## antifluorite Na2Te
PET-OMat (a learned potential that was trained on PBE), at its own relaxed structure and not DFT's results
volume: 32.9 Å³/atom
observed: volume = 32.60 Å³/atom (diffraction)

## Bi3O4Cl in C2/c
PBE results
volume: 19.9 Å³/atom
observed: volume = 18.66 Å³/atom (293 K, diffraction)

## Na3Sn2ClF6 in R-3c
HSE06 results
volume: 17.8 Å³/atom

## Heusler Ru2MnGa
vdW-DF-cx results
volume: 13.0 Å³/atom

## cubic perovskite SrTiO3
PBE results
volume: 12.2 Å³/atom
observed: volume = 11.85 Å³/atom (diffraction)

## Fe2As in P4/nmm
PBE+U results
volume: 15.5 Å³/atom
observed: volume = 13.10 Å³/atom (diffraction)

## A15 Cr3Si
vdW-DF2 results
volume: 12.0 Å³/atom
observed: volume = 11.81 Å³/atom (diffraction)

## α-CeC2
optB86b-vdW results
volume: 14.7 Å³/atom
observed: volume = 16.21 Å³/atom (diffraction)

## AuBe5-type ZrNi5
rVV10 results
volume: 12.8 Å³/atom

## AlN in F-43m
LAK results
volume: 10.5 Å³/atom
observed: AlN (P63mc): volume = 10.43 Å³/atom (diffraction)

## Zr2SnC MAX phase
MS2 results
volume: 18.0 Å³/atom

## L12 HfRh3
optB86b-vdW results
volume: 15.0 Å³/atom
observed: volume = 14.96 Å³/atom (diffraction)